When the point defect V<sub>Ni</sub><sup>0</sup> in hexagonal perovskite RbNiCl<sub>3</sub> (supercell size: 30 atoms, reference: pure elements) is calculated with MACE-MPA-0+D3(BJ) (machine-learned potential), the formation energy is 1.41 eV.
When ordered Hg<sub>0.25</sub>Zn<sub>0.75</sub>S (11-20) (No. 156) (5.8 Å slab) is calculated with PBE+D3(BJ), the ionization potential is 6.05 eV.
When 1T-CrTe<sub>2</sub> (No. 164) is calculated with rVV10, the atomic volume is 26.7 Å3/atom.
We ran PBE on a neutral Rh-on-Al antisite (site 3 of 5) in RhAl5 (Amm2) (36-atom cell) and found that its electronic density of states near the Fermi level (within about 0.4 eV) is 0.358 states/eV per atom.
When Sc2TiSiO7 (Cm) is calculated with PBE, the a-axis lattice constant is 6.465 Å, the cell length b is 8.772 Å and the c-axis length is 5.002 Å.
When the point defect As<sub>Te</sub> in hexagonal ZnTe (No. 186) (1 in every 18 substituted) is calculated with LDA (remark: doubtful: it includes the strain energy of another functional's geometry), the energy of substitution is 1.00 eV.
When magnesium chromium oxide (MgCrO<sub>4</sub>) (No. 63) is calculated with PBEsol, the a-axis lattice constant is 5.474 Å, the cell length b is 8.330 Å, the c-axis length is 6.361 Å, the crystallographic density D<sub>x</sub> is 3.212 g/cm^3, the avg. NN distance r<sub>NN</sub> is 1.713 Å and the average distance d<sub>avg</sub> from Cr to the 4 nearest atoms is 1.648 Å. Experiment gives MgCrO4 (Cmcm) a = 5.497, b = 8.368, c = 6.147 Å (diffraction, on the paper's own axes).
When a neutral Te vacancy in Ba2CuO2Te (P4/mmm) (24-atom cell, from the pure elements) is calculated with PBE, the formation energy is 1.31 eV.